Computed values

We ran r2SCAN on Al₆GaP₄As₃ (space group R3m) (+2% isotropic strain within the (112̄0) plane) and found that its calculated smallest direct gap is 1.836 eV.

We ran GW (G₀W₀@r2SCAN) on CaSrO₂ (space group P4/mmm) (in the CaCdO₂ lattice) and found that its calculated smallest direct gap is 5.249 eV.

We ran vdW-DF3-opt1 on Al₄In₂P₃As₃ (space group P3m1) (-1% isotropic strain within the (0001) plane) and found that its calculated smallest direct gap is 0.855 eV.

We ran HSE06 on Mg₂STe (space group I4̄2d) and found that its calculated smallest direct gap is 3.351 eV.

When Y₂SH₄ (space group R3̄m) is calculated with HSE06, the calculated smallest direct gap is 2.140 eV and the hole mass (harmonic mean over directions) is 0.149 m_e.

We ran r2SCAN on La3TaO7 (space group C2221) and found that its calculated smallest direct gap is 4.323 eV. In experiments on La3TaO7 (orthorhombic weberite, Cmcm), the band gap is 4.6 eV.

When NaSr2SbO (space group P4/mmm) is calculated with PBEsol, the calculated smallest direct gap is 0.353 eV.

When AgCaP (space group F4̄3m) is calculated with r2SCAN+D3(BJ), the calculated smallest direct gap is 0.720 eV.

We ran HSE06 on Ge₂TiF₈ (space group C2/m) and found that its calculated smallest direct gap is 3.838 eV.

We ran HISS on InGa5P5Sb (space group P3m1) and found that its calculated smallest direct gap is 0.758 eV and its hole mass (harmonic mean over directions) is 0.223 m_e.

When AlGa₄P₅ (space group R3m) is calculated with rMS-RPBEl, the calculated smallest direct gap is 2.119 eV.

When Al₃ScInSb₅ (space group Imm2) is calculated with TM, the calculated smallest direct gap is 0.904 eV.

When Al₃GaN₄ (space group P3m1) (at 5 GPa) is calculated with PBEsol, the calculated smallest direct gap is 3.475 eV. Experiment gives Al3GaN4 (alloy, P63mc) a band gap of 5.2 eV (film, doped, 295 K, photoluminescence).

When MgSrGe (space group Pnma) (in the SrMgSi lattice) is calculated with r2SCAN+D3(BJ), the calculated smallest direct gap is 0.310 eV.

We ran PBEsol0 on AuKTe (space group P6₃/mmc) (remark: doubtful) and found that its calculated smallest direct gap is 0.510 eV.

We ran GLLB-SC on 3R-copper(I) aluminate (ε_[0001] = +2%, uniaxial) and found that its calculated smallest direct gap is 4.182 eV.

We ran HSE06 on zinc(II) selenide (ZnSe) (space group R3m) (in the ZnS lattice) and found that its calculated smallest direct gap is 3.182 eV. As measured, unstrained ZnSe (F-43m) has a band gap of 2.69 eV (bulk, UV-Vis absorption).

When NbRhSn (space group F-43m) is calculated with HSE06, the calculated smallest direct gap is 1.553 eV.

We ran HSEsol on kesterite SnZnAg₂Te₄ (+0.75% isotropic strain within the (001) plane) and found that its calculated smallest direct gap is 0.856 eV, its energy relative to the unstrained cell is 0.527 meV/atom and its mean in-plane stress, positive in tension is 0.360 GPa.

When AlScB₂N₄ (space group Pm) is calculated with mTASK, the calculated smallest direct gap is 3.434 eV.

When TaNa₂RbSe₄ (space group I4̄2m) (at 2 GPa) is calculated with r2SCAN, the calculated smallest direct gap is 2.343 eV.

When BaCaS2 (space group R-3m) (on the lattice of SrCaS2) is calculated with PBEsol+D3, the calculated smallest direct gap is 2.059 eV.

When AlGa₅N₆ (space group P3m1) is calculated with r2SCAN-L, the calculated smallest direct gap is 2.301 eV.

When SnYCsCl₆ (space group P312) (-0.75% isotropic strain within the (0001) plane) is calculated with mBEEF, the calculated smallest direct gap is 4.396 eV.

When PbGe₂Br₆ (space group C2/m) is calculated with LDA (remark: doubtful: it relaxed to a cell whose proportions differ from the given one's by over 8%), the calculated smallest direct gap is 2.467 eV.

We ran vdW-DF-cx on Ba2Bi2O7 (space group Imma) and found that its calculated smallest direct gap is 0.629 eV.

When BiLu₂SbO₆ (space group R3) (under biaxial strain of +1% in the (0001) plane, other dimensions fixed) is calculated with MS-B86bl (remark: doubtful), the calculated smallest direct gap is 3.680 eV.

We ran HSE06 on ZnCd₂STe₂ (space group I4̄m2) and found that its calculated smallest direct gap is 1.523 eV.

When Y₂GeS (space group I4̄2d) is calculated with PBEsol (remark: doubtful: the gap is so narrow that the bands may be crossed or inverted), the calculated smallest direct gap is 0.388 eV.

We ran DSH on Hg₄CdMg₂S₇ (space group R3m) (+1.5% isotropic strain within the (0001) plane) and found that its calculated smallest direct gap is 1.395 eV.

We ran GW (G₀W₀@r2SCAN) on aluminium nitride (AlN) (space group F4̄3m) and found that its calculated smallest direct gap is 6.188 eV. When AlN (F-43m) is measured, the smallest direct gap is 5.93 eV (film, spectroscopic ellipsometry).

When H4NF (space group P-43m) is calculated with SCAN0, the calculated smallest direct gap is 10.20 eV.